First-principles data

MACE-MPA-0 (machine-learned potential) run on TaScN₂O (#46) (remark: doubtful) finished: average volume per atom = 11.9 A^3/atom
PET-OMat-S (machine-learned potential) run on CsGeAs (P3m1) finished: average volume per atom = 32.5 A^3/atom
HSE run on TaVW2 (P2/m) finished: average volume per atom = 15.7 A^3/atom
r²SCAN run on half-Heusler SnPdHf, -2.4% equibiaxial strain in (111) finished: average volume per atom = 20.4 A^3/atom [lab value: unstrained SnPdHf (F-43m): volume = 20.83 Å³/atom (diffraction)]
r2SCAN+SOC run on Ga₂Zn₂MgBa (#164) finished: average volume per atom = 22.1 A^3/atom
GAM run on RhFeLaSi₂ (#22) finished: average volume per atom = 16.1 A^3/atom
TM run on R-niobium pentoxide (#12), +1% [010] uniaxial strain finished: average volume per atom = 14.2 A^3/atom [lab value: unstrained Nb2O5 (C2/m): volume = 14.64 Å³/atom (diffraction)]
r²SCAN run on ScGaO₃ (#161) finished: average volume per atom = 10.6 A^3/atom
r²SCAN run on SnNiF₆ (#148) finished: average volume per atom = 12.9 A^3/atom [lab value: volume = 13.18 Å³/atom (diffraction)]
MACE-MPA-0 (machine-learned potential) run on SiC (P42/mnm), +1.6% biaxial strain in the (001) plane finished: average volume per atom = 11.3 A^3/atom [lab value: unstrained SiC (R3m): volume = 10.34 Å³/atom (diffraction)]
non-SCC DFTB (tight binding) run on SiO2 (P6322) finished: average volume per atom = 14.7 A^3/atom [lab value: SiO2 (P3121): volume = 12.58 Å³/atom (diffraction)]
TM run on Rb2PdH2 (I4/mmm) finished: average volume per atom = 22.6 A^3/atom
GFN1-xTB (tight binding) run on rhombohedral graphite (carbon) (#166), -0.8% equibiaxial strain in (0001) finished: average volume per atom = 8.4 A^3/atom [lab value: unstrained C (R-3m): volume = 8.74 Å³/atom (diffraction)]
r²SCAN run on Ag₂Y₂Se₃S (#8), P = 2 GPa finished: average volume per atom = 24.4 A^3/atom
HSE run on MnCo2Sn (Fm-3m), -3% biaxial strain in the (001) plane (remark: doubtful) finished: average volume per atom = 14.5 A^3/atom [lab value: unstrained MnCo2Sn (Fm-3m): volume = 13.57 Å³/atom (diffraction)]
r²SCAN run on Mo₂Hf₂C₃N (#47) finished: average volume per atom = 11.4 A^3/atom